crystal & space group & case & functional & remark & result & lab value \\
\hline
Ruddlesden-Popper SnBa$_{2}$O$_{4}$ & - & +1.5% [100] uniaxial strain & MS1 & - & volume 16.7 Å³/atom & unstrained SnBa2O4 (I4/mmm): volume 16.17 Å³/atom (diffraction) \\
As$_{2}$S$_{3}$ & Pnma & with the lattice vectors of Sb$_{2}$S$_{3}$ & PET-OMat-S+D3(BJ) (machine-learned potential) & without LO-TO splitting & highest zone-center phonon frequency 384 cm-1 & - \\
Ni9InSb2 & P-3m1 & - & DFT-PBEsol & without LO-TO splitting & highest zone-center phonon frequency 268 cm-1 & - \\
CdCu$_{2}$GeS$_{2}$Se$_{2}$ & Fmm2 & - & DFT-PBEsol & - & formation energy -0.38 eV/atom & - \\
Al$_{3}$CoRu$_{2}$ & Cmmm & - & DFT-PBEsol & - & density of states within about 0.2 eV of the Fermi level 0.759 states/eV per atom; shear modulus (Hill average) 112.5 GPa; Young's modulus (Hill average) 286.1 GPa; Poisson's ratio (Hill average) 0.272; longitudinal speed of sound in a polycrystal 6.916 km/s; transverse speed of sound in a polycrystal 3.873 km/s & - \\
SnZn$_{2}$O$_{4}$ & Cmmm & - & DFT-HSE06 & - & computed band gap 2.52 eV & - \\
ordered Sc$_{0.6}$Ga$_{0.2}$Al$_{0.2}$N & I4mm & - & DFT-r2SCAN & - & volume 10.5 Å³/atom & - \\
MoP2 & C2/m & - & DFT-PBEsol & - & density of states within about 0.2 eV of the Fermi level 0.223 states/eV per atom; shear modulus (Hill average) 126.5 GPa; Young's modulus (Hill average) 312.3 GPa; Poisson's ratio (Hill average) 0.234; longitudinal speed of sound in a polycrystal 7.719 km/s; transverse speed of sound in a polycrystal 4.549 km/s & - \\
ordered CuIn$_{0.5}$Ga$_{0.5}$Te$_{2}$ & I$\bar{4}$ & +2.25% (110) biaxial strain & MACE-MPA-0 (machine-learned potential) & - & energy relative to the unstrained cell 7.916 meV/atom; mean in-plane stress, positive in tension 1.851 GPa & - \\
Zn$_{3}$Au$_{2}$IrZr$_{3}$ & P$\bar{6}$2m & - & DFT-r2SCAN & - & formation energy -0.55 eV/atom & - \\
rhombohedral AlBiO$_{3}$ & - & - & PBEsol0 & - & computed band gap 4.69 eV & - \\
IrB$_{3}$ & P$\bar{6}$m2 & - & DFT-PBEsol & - & volume 8.4 Å³/atom & - \\
ZnCoMn$_{2}$ & P4mm & +1.5% (100) biaxial strain & PET-OMat-S (machine-learned potential) & - & lowest optical phonon at the zone centre (negative if imaginary) 143.3 cm⁻¹ & - \\
PdHf$_{3}$ & P4/mmm & - & HSE12s & - & bulk modulus 121 GPa & - \\
In$_{3}$AuCo & P3m1 & - & DFT-PBEsol & - & phonon-limited resistivity at 300 K 11.7 μΩ cm & - \\
GaCdCuS$_{3}$ & Cm & - & DFT (LDA) & doubtful & hole mass (harmonic mean over directions) 0.286 m_e & - \\